We ran HISS on Fe₇InN₂ (Fm3̄m, No. 225) and found that its magnetization M is 1.74 μ_B/atom.
When C₁₀H₂₄Cu₂N₄O₈ (P1̄, No. 2) is calculated with r2SCAN+D3(BJ) (remark: not the ground state), the magnetization M is 0.04 μ_B/atom.
When Nb₂MnTe₄ (C2/m, No. 12) (spins 120° spiral) is calculated with DFT-PBEsol, the magnetization M is 0.00 μ_B/atom.
We ran DFT (r2SCAN) on Ca₄RuO₆ (R3̄c, No. 167) and found that its magnetization M is 0.18 μ_B/atom.
We ran hybrid DFT (HSE06) on Hf₂CoIn (P4/mmm, No. 123) (spins ferromagnetic) and found that its magnetization M is 0.32 μ_B/atom.
When Co₄CuIn₅ (P4/mmm, No. 123) is calculated with hybrid DFT (HSE06), the magnetization M is 0.53 μ_B/atom.
When Co₃AgCu₄ (Cm, No. 8) (+2.25% shear strain between [100] and [010]) is calculated with DFT-PBEsol, the magnetization M is 0.60 μ_B/atom.
We ran DFT (r2SCAN) on Co₄Pt₃Ni₃ (P3m1, No. 156) and found that its magnetization M is 1.13 μ_B/atom.
We ran DFT (LDA) on NbMo₂Se₄Te₂ (P3m1, No. 156) and found that its magnetization M is 0.00 μ_B/atom.
When Li₃CeSb₂ (P3̄m1, No. 164) (+2.4% shear strain between [11-20] and [1-100]) is calculated with r2SCAN+SOC, the magnetization M is 0.17 μ_B/atom.
We ran r2SCAN+rVV10 on Zn₄MnSe₄Te (I4̄, No. 82) and found that its magnetization M is 0.50 μ_B/atom.
We ran rSCAN on FeZr₂Ga₂ (P4/mbm, No. 127) and found that its magnetization M is 0.32 μ_B/atom.
We ran MS2 on titanium(III) nitride (TiN) (P6̄m2, No. 187) and found that its magnetization M is 0.31 μ_B/atom.
When Sc₂IrCrO₈ (Cmmm, No. 65) is calculated with vdW-DF-cx, the magnetization M is 0.22 μ_B/atom.
When Fe2Ga3 (P-3m1) is calculated with hybrid DFT (HSE06), the magnetization M is 0.95 μ_B/atom.
We ran DFT (r2SCAN) on Sc2HfTiRu2Co2 (P4mm) (+1.12% shear strain between [001] and [110]) and found that its magnetization M is 0.10 μ_B/atom.
We ran OFR2 on SrCoNi₄ (P6̄m2, No. 187) and found that its magnetization M is 0.60 μ_B/atom.
We ran DFT (r2SCAN) on Fe5Si7 (I4mm) and found that its magnetization M is 0.43 μ_B/atom.
We ran rVV10 on MnCo₂Mg₃ (P4/mmm, No. 123) (on the lattice of MnCo2Tl3) and found that its magnetization M is 1.11 μ_B/atom.
We ran vdW-DF2 on MnNi₁₀ (C2/m, No. 12) (+3.6% uniaxial strain along [010], other dimensions held) and found that its magnetization M is 0.80 μ_B/atom.
When Mo2Co5Rh (Amm2) (+2% biaxial strain in the (010) plane) is calculated with DFT-PBEsol, the magnetization M is 0.23 μ_B/atom.
When silver hexachlororhenate(IV) (Ag₂ReCl₆) (Fm3̄m, No. 225) is calculated with WC, the magnetization M is 0.33 μ_B/atom.
We ran hybrid DFT (HSE06) on Pu2O2Te (P-3m1) and found that its magnetization M is 2.00 μ_B/atom.
When V₄CrCo₃ (P4/mmm, No. 123) is calculated with rMS-RPBEl, the magnetization M is 0.63 μ_B/atom.
When LaFeGa₃ (I4mm, No. 107) is calculated with DFT-PBEsol, the magnetization M is 0.40 μ_B/atom.
We ran DFT-PBEsol on Heusler FeCo₂Ge (-2% biaxial strain in the (110) plane) and found that its magnetization M is 1.35 μ_B/atom. Measurements on unstrained FeCo2Ge (Fm-3m) find a saturation moment per atom of 1.427 μB (polycrystal, 1.8 K, VSM).
When LiZrCoSi (P4/nmm, No. 129) is calculated with hybrid DFT (HSE06), the magnetization M is 0.29 μ_B/atom.
When VPtS₂Se₂ (Pm, No. 6) is calculated with rev-vdW-DF2, the magnetization M is 0.17 μ_B/atom.
When GdPd₂Si₂ (I4/mmm, No. 139) (-1.5% uniaxial strain along [001]) is calculated with hybrid DFT (HSE06), the magnetization M is 1.41 μ_B/atom.
When W₂FeB₂ (P4/mbm, No. 127) is calculated with DFT (LDA), the magnetization M is 0.29 μ_B/atom.
We ran SCAN on FePt6Pd (P4/mmm) and found that its magnetization M is 0.62 μ_B/atom.
We ran LDA+U on Rb₂MgMnF₆ (P4/mmm, No. 123) (+1.5% biaxial strain in the (001) plane) (remark: not the ground state) and found that its magnetization M is 0.50 μ_B/atom.